Computed values

formula, symmetry, case, functional, remark, result, lab value
rhombohedral Bi2Se3, R-3m, "sheet, 3 layers", DFT (LDA), -, electron affinity 5.29 eV, -
tetragonal ordered CsI₀.₅Br₀.₅, P4/mmm, -, MACE-MPA-0 (machine-learned potential), -, volume per atom 46.6 Å³ per atom, -
tetragonal WS₃ (tungsten(VI) sulfide), P4/ncc, "free-standing 2D crystal, 2 ML", DFT (LDA), -, ionization potential 6.02 eV, -
CrB-type calcium monosilicide, -, "(100) surface, 6.7 Å slab", DFT-PBEsol, -, calculated band-gap energy 0.00 eV, -
Ga3AlPAs3, Cm, -, HSE06@PBE, -, "calculated direct gap E_g,dir 1.743 eV", -
monoclinic NbTa₂HfC₄, C2/m, "Hf_Ta⁰, relative to the pure elements, supercell of 32 atoms", BLYP, doubtful: it includes the strain energy of another functional's geometry, formation enthalpy -0.60 eV, -
monoclinic Pt₃SSe₅, Cm, "As_Se (site 5 of 5), substitution level 1/15", rev-vdW-DF2, -, density of states N(E) averaged over approximately E_F ± 0.4 eV 0.255 states/eV per atom, -
HfZrO4, P-4m2, "neutral Zr interstitial, 24-atom cell", DFT-r2SCAN, -, greatest distance moved by any host atom 0.189 Å, -
tetragonal ordered CdTe₀.₅Se₀.₅, P4̄m2, -, SevenNet-l3i5 (machine-learned potential), -, volume per atom 33.1 Å³ per atom, -
NiAs-type VP, P63/mmc, "(10-10) surface, 10.9 Å film", DFT-PBE, -, E_vac − E_F 4.76 eV, -
cubic Fe₄LaSb₁₂, Im3̄, "Si_Sb, 8.33% Si substitution", DFT-r2SCAN, -, net μ_spin per cell 1.991 Bohr magnetons; maximum spin magnetic moment on a single atom 1.298 Bohr magnetons, -
diamond (carbon), -, -, HSE06@PBE, -, calculated band-gap energy 5.28 eV, "band gap = 5.5 eV (diamond, 298 K)"
L10 PtPd, P4/mmm, -, WC, -, density of states N(E) averaged over approximately E_F ± 0.2 eV 1.918 states/eV per atom; average Fermi velocity 3.208 10⁵ m/s, -
CuO, P42/mmc, "(101) surface, 10.2 Å film", PW91, -, density of states N(E) averaged over approximately E_F ± 0.2 eV 0.609 states/eV per atom, -
monoclinic AuLiI₄, P2₁/c, "free-standing 2D crystal, 1 monolayer", PBE+D3(BJ), -, cleaving energy 0.29 J/m^2, -
Sr2ZnN2, Fmmm, -, DFT-r2SCAN, -, volume per atom 19.1 Å³ per atom, Sr2ZnN2 (I4/mmm): volume = 19.24 Å³/atom (diffraction)
orthorhombic NiSi (nickel monosilicide), Pmmn, "(001) surface, 18.7 Å slab", WC, -, calculated band-gap energy 0.00 eV, "bulk NiSi (Pnma): band gap = 0 eV (metallic, no gap)"
hexagonal RuFe₇, P6̄m2, "v_Fe⁰ (site 3 of 3), 24-atom cell, Ru-rich growth conditions", DFT-r2SCAN, doubtful, formation enthalpy -1.88 eV, -
rhombohedral Zr₃C₂, R3m, "Si_C (site 1 of 2), 12.5% Si substitution", DFT-PBEsol, "doubtful: the average over energy may be far from the value at the Fermi level itself, and can even change the other way", density of states N(E) averaged over approximately E_F ± 0.4 eV 0.459 states/eV per atom, -
wurtzite aluminum monophosphide, P6₃mc, -, revPBE, -, volume per atom 21.2 Å³ per atom, -
tetragonal PdNbY, I4mm, -, DFT-PBEsol, -, wavenumber of the lowest-lying optical phonon at the Brillouin zone centre (negative if imaginary) 111.9 cm⁻¹, -
orthorhombic Ga₂In₂SbP₃, Cmm2, -, PET-OMat-S (machine-learned potential), -, ΔH_f -0.21 eV per atom, -
InGaAl2O6, R3, -, DFT-PBE, doubtful, direction-averaged hole mass m_h (harmonic mean) 1.711 m₀, -
monoclinic In₄Te₂SeS, Pm, -, PET-MAD-S 1.6+D3(BJ) (machine-learned potential), -, ΔH_f -0.56 eV per atom, -
tetragonal Fe₂KAs₂, I4/mmm, "v_As⁰, supercell size: 25 atoms", DFT-r2SCAN, doubtful, density of states N(E) averaged over approximately E_F ± 0.4 eV 0.471 states/eV per atom; spin polarisation near the Fermi level -28.75 %; net μ_spin per cell 11.74 Bohr magnetons; maximum spin magnetic moment on a single atom 2.422 Bohr magnetons, -
monoclinic ordered LiCl₀.₇₅Br₀.₂₅, C2/m, "v_Li⁰ (next to 1 Br and 5 Cl), +3% biaxial strain in the (001) plane (cubic {311}), 32-atom supercell", DFT-HSE06, -, calculated max. energy gap near E_F 6.581 eV; calculated energy gap between occupied and unoccupied states 0.000 eV; net μ_spin per cell 1 Bohr magnetons; maximum spin magnetic moment on a single atom 0.214 Bohr magnetons, -
rutile VO2, P42/mnm, -, DFT-PBE, -, unit cell dimension a 4.580 Å; unit cell dimension c 2.839 Å; mass per unit volume 4.626 g/cm³; average nearest-neighbor distance 1.922 Å; minimum distance between any two atoms 1.922 Å, "a = 4.551, c = 2.851 Å (rutile, 346 K), density = 4.65 g/cm³ (tetragonal, theoretical density)"
monoclinic Nb₂TaTi₃C₆, P2/m, -, LDA (VWN), -, density of states N(E) averaged over approximately E_F ± 0.4 eV 0.305 states/eV per atom, -
SrPd2As2, I4/mmm, -, PET-MAD-S 1.6 (machine-learned potential), -, ΔH_f -0.84 eV per atom, -
Pt2CuAl6, I4/mmm, -, SevenNet-0 (machine-learned potential), -, wavenumber of the lowest-lying optical phonon at the Brillouin zone centre (negative if imaginary) 62.86 cm⁻¹, -
tetragonal ordered Zr₀.₅Ti₀.₅O₂, I4̄m2, "(100) surface, 3.9 Å slab", DFT-HSE06, -, "calculated direct gap E_g,dir 5.553 eV", "bulk Zr0.5Ti0.5O2 (alloy, Pbcn): band gap = 3.65 eV (diffuse reflectance at room temperature)"
monoclinic aluminum orthoniobate, -, -, MACE-MPA-0 (machine-learned potential), -, volume per atom 12.3 Å³ per atom, -